At the HSE06+D3(BJ) level, TiMo<sub>2</sub>S<sub>8</sub> (space group P-3m1) (at 1 gigapascals) shows a calculated smallest valence-to-conduction band gap at the same k-point of 0.505 eV. At the HSE06 level, 3C-SiC (space group F-43m) shows a calculated smallest valence-to-conduction band gap at the same k-point of 5.758 eV. In experiments on SiC (F-43m), the smallest direct gap is 5.8 eV (3C, X5v-X1c critical point transition, assigned with band calculation, reflectivity). At the HSE06 level, LiAgIn<sub>2</sub>Sn<sub>2</sub>Se<sub>8</sub> (space group Imm2) shows a calculated smallest valence-to-conduction band gap at the same k-point of 1.079 eV. According to r2SCAN+D4, C<sub>16</sub>H<sub>6</sub>Cl<sub>2</sub>N<sub>4</sub> (space group P2<sub>1</sub>/c) has a calculated smallest valence-to-conduction band gap at the same k-point of 1.798 eV. At the PBE0 level, Cd4S2SeTe (space group P3m1) (-3% uniaxial strain along [0001]) shows a calculated smallest valence-to-conduction band gap at the same k-point of 1.510 eV. At the r2SCAN level, SrZnSSe (space group R3m) shows a calculated smallest valence-to-conduction band gap at the same k-point of 2.270 eV. According to DSH, C12H10Cl2ZnN2O4 (space group P-1) (on the lattice of C12H10Cl2HgN2O4) has a calculated smallest valence-to-conduction band gap at the same k-point of 6.120 eV. According to HSE06, ZnGa3AsTe4 (space group P1) (on the lattice of ZnIn3AsTe4) has a calculated smallest valence-to-conduction band gap at the same k-point of 1.195 eV. At the HSE06 level, Sn<sub>2</sub>TiO<sub>4</sub> (space group P4<sub>2</sub>/mbc) (+3% strain along [110], no Poisson relaxation) shows a calculated smallest valence-to-conduction band gap at the same k-point of 2.100 eV. In the lab, unstrained Sn2TiO4 (P42/mbc) shows a band gap of 1.5 eV (powder, surface photovoltage spectroscopy). At the HSE06 level, PbTi<sub>3</sub>O<sub>7</sub> (space group P2<sub>1</sub>/m) shows a calculated smallest valence-to-conduction band gap at the same k-point of 3.639 eV. According to r2SCAN, Y<sub>3</sub>Sc<sub>3</sub>Al<sub>2</sub>N<sub>8</sub> (space group R3m) (+1.5% [1-100] uniaxial strain) has a calculated smallest valence-to-conduction band gap at the same k-point of 1.214 eV. At the r2SCAN level, Sr<sub>2</sub>CaB<sub>2</sub>Se<sub>6</sub> (space group C2/m) (fixed Ba<sub>2</sub>CaB<sub>2</sub>Se<sub>6</sub> cell) shows a calculated smallest valence-to-conduction band gap at the same k-point of 2.021 eV. At the PBEsol0 level, ordered InP<sub>0.2</sub>As<sub>0.8</sub> (space group Imm2) (+0.75% biaxial strain parallel to (100)) (remark: doubtful: the k-mesh, or the interpolation on it, may be too coarse) shows a calculated smallest valence-to-conduction band gap at the same k-point of 0.909 eV. According to MS-PBEl, La3YLu2O9 (space group P3m1) (+1.5% uniaxial strain along [0001], other dimensions held) has a calculated smallest valence-to-conduction band gap at the same k-point of 4.241 eV. At the optB88-vdW level, Pt<sub>5</sub>O<sub>8</sub> (space group F-43m) shows a calculated smallest valence-to-conduction band gap at the same k-point of 0.310 eV. At the r2SCAN level, Cs<sub>2</sub>NaCoC<sub>6</sub>N<sub>6</sub> (space group Fm-3m) shows a calculated smallest valence-to-conduction band gap at the same k-point of 4.837 eV. According to HSE06, GaAlBSb<sub>3</sub> (space group Cm) has a calculated smallest valence-to-conduction band gap at the same k-point of 1.013 eV and a hole conductivity effective mass (directional harmonic mean) of 0.149 m_0. According to SOGGA, RaAs<sub>2</sub>O<sub>6</sub> (space group P-31m) (+2.4% [1-100] uniaxial strain) has a calculated smallest valence-to-conduction band gap at the same k-point of 3.415 eV. At the sX-LDA level, Sr<sub>2</sub>BaBN<sub>3</sub> (space group P4/mmm) shows a calculated smallest valence-to-conduction band gap at the same k-point of 0.418 eV. At the r2SCAN level, RbLi2YCl6 (space group R-3) shows a calculated smallest valence-to-conduction band gap at the same k-point of 5.963 eV. According to HSE06+D3, C<sub>4</sub>H<sub>4</sub>S<sub>2</sub> (space group P2<sub>1</sub>) has a calculated smallest valence-to-conduction band gap at the same k-point of 2.917 eV. At the GW (G0W0 from r2SCAN) level, LiNbRuSi (space group F-43m) shows a calculated smallest valence-to-conduction band gap at the same k-point of 1.837 eV. According to rVV10+U, Ag2MoTe4 (space group I-42m) has a calculated smallest valence-to-conduction band gap at the same k-point of 0.483 eV. According to r2SCAN, CaK<sub>2</sub>Se<sub>2</sub> (space group P-3m1) (+1.6% biaxial strain parallel to (10-10)) has a calculated smallest valence-to-conduction band gap at the same k-point of 2.596 eV.